DFT results

compound	symmetry	method	result	measured
AmCsMnSe3	Cmcm, orthorhombic	r2SCAN+rVV10 shifted to the HSE06 gap	calculated absorption onset relative to the band gap 0.04 eV; direct optical absorption onset E_onset at 10 μm⁻¹ 1.53 eV; limiting efficiency of a 0.5-micrometre-thick solar cell based on the direct absorption spectrum 30.8 %	-
I6Li2Sn	P-31m, trigonal	r2SCAN+rVV10	ab-plane hole mass 1.2 m₀; c-axis hole effective mass 2.7 m₀	-
CaINSr	R3m, rhombohedral	r2SCAN+SOC	valence-band spin splitting 23 meV; conduction-band spin splitting 0.00 meV	-
ScHfSi2	Amm2	r²SCAN	N_3d(EF) of Sc in states/(eV·Sc atom) 0.55; N_5d(EF) of Hf in states/(eV·Hf atom) 0.63; N_3p(EF) of Si in states/(eV·Si atom) 0.081	-
OTi5	C2/c, monoclinic	r²SCAN	shear modulus 34.6 GPa; Young's modulus 96.1 GPa; Poisson coefficient 0.39; D_calc 4.75 g cm⁻³; B 144 GPa; universal anisotropy 28	-
CaMn2O6Sr	Pmc21, orthorhombic	r2SCAN+U	separation of the two highest valence bands in the VBM spin channel 0.00 eV	-
La4Mg2O12RuSr2	I4/mmm, tetragonal	r²SCAN	occupation n_2p per O atom 5.0; occupied O 2p band centre relative to EF -2.83 eV	-
thortveitite-type As2Mn2O7	-	r2SCAN+U	elastic tensor component C44 62.4 GPa; elastic tensor component C55 49.0 GPa; elastic tensor component C66 35.8 GPa; elastic tensor component C15 9.4 GPa; elastic tensor component C25 19.0 GPa; elastic tensor component C35 9.6 GPa	-
CRuY2Zn	P4/mmm, tetragonal	r²SCAN	NN Ru–C separation 1.94 Å; NN Y–C separation 2.48 Å; NN Y–Zn separation 3.14 Å	-
Ga3Mo4S24V8	P1, triclinic	HSE	calculated smallest direct band-gap energy Eg,dir 1.27 eV	-
Sn3Y4	I-43d, cubic	r²SCAN	electric field gradient Vzz at Y -0.85 ×10²¹ V/m²; asymmetry parameter of the electric field gradient at Y 0.00; electric field gradient Vzz at Sn 7.47 ×10²¹ V/m²; asymmetry parameter of the electric field gradient at Sn 0.00	-
Bi2CrO6Tl	R3, rhombohedral	r2SCAN+U shifted to the HSE06 gap	ordinary-ray index of refraction at a wavelength of 589 nm 2.62; nc(589 nm) 2.53	-
Ba2Cu3NdO6	P4/mmm, tetragonal	r2SCAN+U	heat of formation -2.2 eV/atom	-
Fe3Pt13	Amm2	r²SCAN	B0 245 GPa	-
F5K2V	Immm, orthorhombic	r2SCAN+U	NN V–F separation 1.92 Å; NN K–F separation 2.63 Å	-
In2UBr4F2	C2/m	r2SCAN+rVV10	electron effective mass for density of states calculations 10 m₀; conduction band effective density of states Nc at room temperature 8.2e+20 cm^-3; E(next same-spin CB) − E(lowest CB) 0.00 eV; separation between the spin-up and spin-down conduction band minima 0.50 eV; mh* 21 m₀; valence band DOS mass 8.1 m₀	-
Ba2CaLaSe4	P2/m, monoclinic	r2SCAN+rVV10	unscreened Drude plasma frequency ħω_p 3.04 eV; lowest of the three principal unscreened plasma energies 2.87 eV; lowest plasmon energy 1.28 eV; width Δ(ħω) of the transparency band above the plasmon 1.97 eV; αs (opaque sample) 73 %; T_vis of a 10 nm film 93 %	-
CoGa3	Cmcm, orthorhombic	r²SCAN	bare plasma frequency ωpl 2.62 eV; root mean square (RMS) electron velocity on the Fermi surface 4.43 ×10⁵ m/s; ρλ 34.7 ×10⁻¹⁶ Ω m²; lowest plasma frequency ωp 2.07 eV; maximum plasma frequency 2.90 eV; product of bulk resistivity and mean free path (ρ0λ) along the optimal axis 28.4 ×10⁻¹⁶ Ω m²	-
AuLaTe2	Pbcm, orthorhombic	r2SCAN+rVV10	energy separation ΔE to the next valence band 0.00 eV	-
CoGaIn2La6	R-3, rhombohedral	r²SCAN	N_4p(EF) of Ga in states/(eV·Ga atom) 0.21	-
ErLi2S4Tm	P2/m, monoclinic	r²SCAN	heat of formation -2.1 eV/atom	-
BaBe2Cl6	C2/c, monoclinic	r2SCAN+rVV10	calculated bandgap 5.3 eV	-
CsRbAg2HfSe4	P2	r2SCAN+rVV10	average electron effective mass 0.37 m₀	-
TlInF3	I4/mmm	r²SCAN	electron effective mass for density of states calculations 0.96 m₀; conduction band effective density of states Nc at room temperature 2.4e+19 cm^-3; energy separation to the next conduction band 1.27 eV; mh* 2.9 m₀; valence band DOS mass 4.0 m₀; VB effective density of states at room temperature 2e+20 cm^-3	-
P12Ru19Zr5	P-62m, hexagonal	r²SCAN	elastic tensor component C11 370 GPa; elastic tensor component C12 242 GPa; elastic tensor component C13 170 GPa; elastic tensor component C33 362 GPa; elastic tensor component C44 126 GPa	-
In3Pd12Y	P4/mmm, tetragonal	r²SCAN	unscreened Drude plasma frequency ħω_p 3.92 eV; lowest of the three principal unscreened plasma energies 3.14 eV; localised surface plasmon Q factor (−ε1/ε2) for 633 nm light 0.04; αs (opaque sample) 39 %; T_vis of a 10 nm film 19 %; spectral width of the hyperbolic regime 0.00 eV	-
F4O5Sr3Ti2	I4/mmm, tetragonal	r²SCAN	r2SCAN band gap without spin-orbit coupling 2.02 eV	band gap 3.51 eV (powder, 295 K, diffuse reflectance)
Ti6Cr7	R-3m	r²SCAN	bare plasma frequency ωpl 2.61 eV; root mean square (RMS) electron velocity on the Fermi surface 2.12 ×10⁵ m/s; ρλ 17.5 ×10⁻¹⁶ Ω m²; lowest plasma frequency ωp 2.00 eV; maximum plasma frequency 2.87 eV; product of bulk resistivity and mean free path (ρ0λ) along the optimal axis 15.3 ×10⁻¹⁶ Ω m²	-
Ca2PbS4Sn	P2/m, monoclinic	r²SCAN	heat of formation -1.5 eV/atom	-
Ba3Bi2O9Zn	P-3m1, trigonal	r²SCAN	NN Bi–O separation 2.06 Å; NN Zn–O separation 2.09 Å; NN Ba–O separation 2.93 Å	-
GaNi3Y2	P63/mmc, hexagonal	r²SCAN	spectral width of the hyperbolic regime 0.00 eV; average interband ε₂ between 800 and 2500 nm 36	-
In5LaPd	P4/mmm, tetragonal	r²SCAN	N_5d(EF) of La in states/(eV·La atom) 0.52; N_4f(EF) of La in states/(eV·La atom) 0.17; N_4d(EF) of Pd in states/(eV·Pd atom) 0.20; N_5s(EF) of In in states/(eV·In atom) 0.080; N_5p(EF) of In in states/(eV·In atom) 0.30	-